Calculated properties

β-lutetium orthoborate / HSE06 hybrid DFT / calculated VBM–CBM gap: 6.91 eV
MgSb2O6 (space group P-31m) / HSE06 hybrid DFT / calculated VBM–CBM gap: 4.27 eV [measured: MgSb2O6 (P42/mnm): optical gap = 4.3 eV (powder, optical)]
anatase titanium(IV) oxide (space group I41/amd, no. 141) / HSE06 hybrid DFT / calculated VBM–CBM gap: 3.64 eV [measured: band gap = 3.2 eV (anatase)]
Mn2AlCr3Se8 (space group R-3m) / HSE06 hybrid DFT / calculated VBM–CBM gap: 1.15 eV